Calculated properties

compound; symmetry; method; result; lab value
TlNaRb₂F₆; #225; HSE06; theoretical least direct gap 5.69 eV; -
buetschliite-type K₂MnSe₂O₆; -; r2SCAN; volume 15.4 Å³ per atom; volume = 15.45 Å³/atom (diffraction)
AgBS2; P-4m2; HSEsol; formation energy -0.26 eV per atom; -
Ca(IO3)2; P21; PBE; formation energy -1.03 eV per atom; Ca(IO3)2 (monoclinic, P21/c): formation enthalpy = -1008 kJ/mol